With SevenNet-l3i5 (machine-learned potential), we obtain for MgZnO2 (R-3m, no. 166) (under biaxial strain of +2.25% in the (0001) plane) a volume of 10.2 Å³ per atom. Calculations on Ge3HfO8 (Immm, no. 71) (uniaxially strained by -1.5% along [010]) with GLLB-SC yield a hole mass (harmonic mean over directions) of 1.930 m_e. With r²SCAN+rVV10, we obtain for Pb2ScNbO6 (Pmm2, no. 25) a formation energy of -2.60 eV per atom. In the lab, unstrained SbSeI (Pnma) shows a volume of 31.15 Å³/atom (diffraction). With PBE+D3(BJ), we obtain for SbSeI (Pnma, no. 62) (under biaxial strain of +1.2% in the (100) plane) a volume of 31.2 Å³ per atom. With vdW-DF-cx, we obtain for Zr2TiMoSe8 (P2/m, no. 10) (uniaxially strained by -3% along [010]) (remark: doubtful: the average over energy may be far from the value at the Fermi level itself, and can even change the other way) a density of states within about 0.4 eV of the Fermi level of 0.457 states/eV per atom. Calculations on Hf2ZrNb2N5 (R3m, no. 160) with DFT (PBEsol) yield a density of states within about 0.2 eV of the Fermi level of 0.334 states/eV per atom. Calculations on Co3ZnSi5 (P3m1, no. 156) (+3.6% biaxial strain in (0001), no Poisson relaxation) with PET-OMAD-S (machine-learned potential) yield an energy relative to the unstrained cell of 35.78 meV/atom and a mean in-plane stress, positive in tension of 11.53 GPa. Calculations on MgCuO2 (Ama2, no. 40) with MACE-MPA-0 (machine-learned potential) yield a shear modulus (Hill average) of 20.96 GPa and a Young's modulus (Hill average) of 59.10 GPa. With DFT (PBE), we obtain for MoN (P63/mmc) (+1.5% biaxial strain in the (0001) plane) a density of states within about 0.2 eV of the Fermi level of 0.410 states/eV per atom, an energy relative to the unstrained cell of 9.059 meV/atom and a mean in-plane stress, positive in tension of 9.665 GPa. Calculations on CoAgSi2 (Pmn2_1, no. 31) (at 6 gigapascals) with DFT (PBE) yield a calculated band gap of 0.00 eV. With DFT (PBE), we obtain for BaSnO2Te (P4/mmm, no. 123) a formation energy of -1.09 eV per atom. Calculations on an isolated sheet of SnPt2TeS2Se3 with DFT (PBEsol) yield a calculated band gap of 1.05 eV.